Computed values

Formula  Symmetry  Case  measured  Theory  Remark  Result
cubic intermetallic Ag3Ga  Pm-3m  +1.6% biaxial strain in the (111) plane, other dimensions held  -  DFT (r2SCAN)  -  density of states within about 0.2 eV of the Fermi energy 0.309 states/eV per atom; mean carrier speed at the Fermi energy 11.74 10⁵ m/s; E_strained − E_unstrained 5.748 meV/atom; average in-plane normal stress (+ tensile, − compressive) 3.124 GPa
Ti2Nb3  R-3m  -  -  TPSS  -  density of states within about 0.2 eV of the Fermi energy 1.523 states/eV per atom
orthorhombic intermetallic TiTaAl4  Amm2  -  -  DFT (r2SCAN)  -  density of states within about 0.2 eV of the Fermi energy 0.390 states/eV per atom; direction-averaged Drude plasma frequency 4.544 eV; ρ × λ (directional average) 14.04 10⁻¹⁶ Ω m²
tetragonal Mn2YGeSi  I4mm  -  -  DFT-PBEsol  -  density of states within about 0.2 eV of the Fermi energy 0.566 states/eV per atom; spin polarization near the Fermi level -17.05 %; highest spin magnetic moment among all atomic sites 1.790 Bohr magnetons
tetragonal intermetallic Sc3Ag2Zn  P4/mmm  -  -  hybrid DFT (HSE06)  -  density of states within about 0.2 eV of the Fermi energy 0.520 states/eV per atom; Voigt–Reuss–Hill shear modulus 40.56 GPa; VRH Young's modulus 104.5 GPa; elastic tensor component C11 116.8 GPa; elastic tensor component C12 64.12 GPa; elastic tensor component C13 68.05 GPa
Mg2Pd3In  R-3m  -  -  DFT-PBEsol  -  density of states within about 0.2 eV of the Fermi energy 0.347 states/eV per atom; Voigt–Reuss–Hill shear modulus 44.26 GPa; VRH Young's modulus 117.2 GPa; elastic tensor component C11 172.2 GPa; elastic tensor component C12 66.04 GPa; elastic tensor component C13 80.72 GPa
Sn4Pb  I4/m  -  -  SOGGA  doubtful  density of states within about 0.2 eV of the Fermi energy 0.469 states/eV per atom
cubic Sc4PSe3  Pm-3m  -  -  TM  doubtful  density of states within about 0.2 eV of the Fermi energy 0.472 states/eV per atom
CaF2-type NiSi2  -  -  -  DFT (r2SCAN)  -  density of states within about 0.2 eV of the Fermi energy 0.271 states/eV per atom; mean carrier speed at the Fermi energy 6.639 10⁵ m/s
rhombohedral Mn  R-3m  -  -  SCAN  -  density of states within about 0.2 eV of the Fermi energy 1.251 states/eV per atom; mean carrier speed at the Fermi energy 2.936 10⁵ m/s
AlB2-type MgB2  P6/mmm  +3% uniaxial strain along [11-20], other dimensions held  -  hybrid DFT (HSE06)  -  density of states within about 0.2 eV of the Fermi energy 0.188 states/eV per atom; mean carrier speed at the Fermi energy 9.486 10⁵ m/s; E_strained − E_unstrained 11.20 meV/atom; uniaxial stress (+ tensile, − compressive) 12.81 GPa
tetragonal Ni6AlSi (nickel aluminum silicide)  P4/mmm  -  -  optB88-vdW  -  density of states within about 0.2 eV of the Fermi energy 0.915 states/eV per atom; spin polarization near the Fermi level -28.16 %; highest spin magnetic moment among all atomic sites 0.149 Bohr magnetons
Ta2HfMoP4  P3m1  -  -  r2SCAN+SOC  -  density of states within about 0.2 eV of the Fermi energy 0.259 states/eV per atom
WC-type HfS  P-6m2  -  -  MS2  -  density of states within about 0.2 eV of the Fermi energy 0.061 states/eV per atom
Cu3Te2  P-3m1  on the lattice of Ag3Te2  -  r2SCAN+D4  -  density of states within about 0.2 eV of the Fermi energy 0.490 states/eV per atom
monoclinic intermetallic AlAu  Cm  -  -  BEEF-vdW  -  density of states within about 0.2 eV of the Fermi energy 0.290 states/eV per atom
hexagonal Hf4AsN2S  P-6m2  on the lattice of Hf4AuN2S  -  HISS  -  density of states within about 0.2 eV of the Fermi energy 0.301 states/eV per atom
tetragonal intermetallic Au3AgNi2  P4/mmm  -  -  AM05  -  density of states within about 0.2 eV of the Fermi energy 1.115 states/eV per atom; spin polarization near the Fermi level -31.54 %; highest spin magnetic moment among all atomic sites 0.153 Bohr magnetons
MgGeZn3O5  Imm2  -  -  SOGGA  -  density of states within about 0.2 eV of the Fermi energy 0.072 states/eV per atom
hexagonal intermetallic LaIr3Rh2  P6/mmm  -  -  r2SCAN+rVV10  -  density of states within about 0.2 eV of the Fermi energy 1.158 states/eV per atom
rhombohedral Ca2AuB (calcium gold boride)  R3m  -  -  mBEEF  -  density of states within about 0.2 eV of the Fermi energy 0.619 states/eV per atom; mean carrier speed at the Fermi energy 4.170 10⁵ m/s
tetragonal Sc4In2O (scandium indium oxide)  I4/mmm  -  -  DFT (r2SCAN)  -  density of states within about 0.2 eV of the Fermi energy 0.470 states/eV per atom
tetragonal ordered In0.25Al0.75P  I4/mmm  on the lattice of InAl3As4  -  DFT (r2SCAN)  -  density of states within about 0.2 eV of the Fermi energy 0.480 states/eV per atom
hexagonal ZrSe (zirconium selenide)  P-6m2  on the lattice of ZrTe  -  DFT (r2SCAN)  -  density of states within about 0.2 eV of the Fermi energy 0.119 states/eV per atom
tetragonal CoNiSi2 (cobalt nickel silicide)  P4mm  -  -  DFT (r2SCAN)  -  density of states within about 0.2 eV of the Fermi energy 0.498 states/eV per atom; mean carrier speed at the Fermi energy 3.211 10⁵ m/s; direction-averaged Drude plasma frequency 4.112 eV; unscreened plasma energy in the basal plane 3.861 eV; c-axis Drude plasma frequency 4.572 eV; ρ × λ (directional average) 12.99 10⁻¹⁶ Ω m²
Li2Hg2PSb  R3m  on the lattice of Li2Cd2PSb  -  DFT (r2SCAN)  -  density of states within about 0.2 eV of the Fermi energy 0.063 states/eV per atom
rhombohedral intermetallic Zr2Ti3Ir  R-3m  -  -  DFT (r2SCAN)  -  density of states within about 0.2 eV of the Fermi energy 1.113 states/eV per atom; direction-averaged Drude plasma frequency 2.964 eV; unscreened plasma energy in the basal plane 2.805 eV; c-axis Drude plasma frequency 3.259 eV; ρ × λ (directional average) 15.28 10⁻¹⁶ Ω m²; in-plane ρ0 × λ (⊥ c) 16.37 10⁻¹⁶ Ω m²
NiAs-type AlAs  P6_3/mmc  +2% uniaxial strain along [0001], other dimensions held  -  SCAN  -  density of states within about 0.2 eV of the Fermi energy 0.189 states/eV per atom; mean carrier speed at the Fermi energy 6.762 10⁵ m/s; E_strained − E_unstrained 4.194 meV/atom; uniaxial stress (+ tensile, − compressive) 3.189 GPa
cubic intermetallic ScAg4Al  F-43m  on the lattice of ScCu4Al  -  DFT (LDA)  -  density of states within about 0.2 eV of the Fermi energy 0.262 states/eV per atom
orthorhombic intermetallic Nb4Ni  Fmmm  at 4 GPa  -  optB86b-vdW  -  density of states within about 0.2 eV of the Fermi energy 0.975 states/eV per atom
SnCd4Se4Te  R3m  on the lattice of SnGe4Se4Te  -  hybrid DFT (HSE06)  -  density of states within about 0.2 eV of the Fermi energy 0.113 states/eV per atom
AlMn2B2 MAB phase  -  +2% uniaxial strain along [100]  unstrained AlMn2B2 (Cmmm): ordered moment = 0.71 μB (for Mn, 1.6 K, neutron powder diffraction)  DFT (r2SCAN)  -  density of states within about 0.2 eV of the Fermi energy 0.321 states/eV per atom; spin polarization near the Fermi level 55.59 %; highest spin magnetic moment among all atomic sites 0.529 Bohr magnetons; E_strained − E_unstrained 3.864 meV/atom; uniaxial stress (+ tensile, − compressive) 7.242 GPa